With r2SCAN, we obtain for PaAlBr6Cl2 (Pm) a net magnetic moment of 0.00 μB per atom.
With r2SCAN+U+rVV10, we obtain for PdCuSi2O6 (Pmma) a largest atomic moment of 0.74 μB, a magnetisation of 0.00 T and a lead of parallel spins over the best other order of -1 meV per magnetic atom.
With r2SCAN+rVV10, we obtain for Sn7Cr2V7CsSb4 (Cmmm) (remark: the magnetic order is undecided) a largest atomic moment of 2.60 μB, a magnetisation of 0.06 T and a size of the spin polarisation at Fermi level of 14 %.
With r2SCAN, we obtain for SnRb2F4 (Pnma) a net magnetic moment of 0.00 μB per atom.
Calculations on the (110) surface of MnIrB2 (Amm2) with r2SCAN yield a surface energy of 1.43 J/m².
With r2SCAN, we obtain for iron monoaluminide (P4/mmm) a magnetisation of 0.00 T, a size of the spin polarisation at Fermi level of 0.00 % and a lead of parallel spins over the best other order of -180 meV per magnetic atom.
With r2SCAN, we obtain for Au4Pt2Ti12C9 (R-3m) a volume of 12.5 Å³ per atom.
Calculations on the ZnRh2Te(1 1 2) surface (I4/mmm) with r2SCAN yield a work function of 4.50 eV.
Calculations on Ca3Cu2ZnAs3 (P-62m) with HSE06 yield a volume of 20.8 Å³ per atom.
Calculations on MgLaSiPS6 (R3) with r2SCAN yield an electronic permittivity by r2SCAN of 4.75.
With r2SCAN, we obtain for GaSc2Cu3O6 (P6_3/mcm) a density of 5.09 g/cm³ and an energy above competing phases of 35 meV/atom.
Calculations on RbCuHfS3 (Cmcm) with HSE06 yield a calculated band gap of 1.70 eV. As measured, it has a band gap of 1.7 eV (powder, diffuse reflectance).
With HSE06, we obtain for HfSb2O5 (Pbcn) a net magnetic moment of 0.00 μB per atom.
Calculations on the Sr2Ba4C9(0 0 1) surface (C2/m) with r2SCAN+rVV10 yield a surface energy of 0.70 J/m².
Calculations on Fe3As (Pm-3n) (elements: metals) with r2SCAN yield an energy of the cheapest swap of two unlike atoms of 0.96 eV.
With r2SCAN+rVV10, we obtain for WMo2Te6 (Pmn21) a volume of 26.2 Å³ per atom.
With r2SCAN, we obtain for Ti2ZrN3 (P3_112) a volume of 10.4 Å³ per atom.
Calculations on Sc2CaSe4 (P2/m) with HSE06 with spin-orbit coupling yield a calculated band gap of 1.41 eV.
Calculations on the Ir4Pt3PdNi8O32(1 0 0) surface (Pmm2) with r2SCAN yield a surface energy of 1.32 J/m².
Calculations on Be2ZnP6 (P-1) with r2SCAN yield a formation energy of -0.38 eV per atom.
Calculations on the ScCu2YS4(1 0 0) surface (P2_1/m) with r2SCAN yield a surface energy of 0.59 J/m².
Calculations on HfScN2 (P4/nmm) with r2SCAN yield a volume of 11.5 Å³ per atom.
With r2SCAN+rVV10, we obtain for SnBaSb2 (I4/mcm) a shear modulus of 21 GPa and a Young's modulus of 53 GPa.
With r2SCAN, we obtain for CuBa2H4Cl (Ama2) a density of 4.06 g/cm³, an energy above competing phases of 63 meV/atom and a cohesive energy of 3.22 eV/atom.
With HSE06, we obtain for In6HgCu6SrO14 (R-3) a net magnetic moment of 0.00 μB per atom.
With r2SCAN+rVV10, we obtain for the Ni2GeSe(1 0 2) surface (Pmma) a surface energy of 0.92 J/m².
With r2SCAN+rVV10, we obtain for SbAsTe3 (C2/m) a formation energy of -0.07 eV per atom.
With DD-RSH-CAM with spin-orbit coupling, we obtain for ZnLaAsTe (P3m1) a calculated band gap of 0.85 eV.
Calculations on MgTiGa2B3 (P-3m1) with r2SCAN yield a density of 4.82 g/cm³, a cohesive energy of 4.85 eV/atom and a states at Fermi level of 0.149 per eV per atom.
Calculations on Ag8BeAl7O16 (R-3m) with r2SCAN (remark: the magnetic order is undecided) yield a net magnetic moment of 0.03 μB per atom.
With r2SCAN, we obtain for dicalcium ruthenate (Pbca) a shear modulus of 51 GPa and a Young's modulus of 135 GPa.
Calculations on TeSe2 (P-3m1) with r2SCAN+D4 yield a density of 5.71 g/cm³ and an energy above competing phases of 18 meV/atom.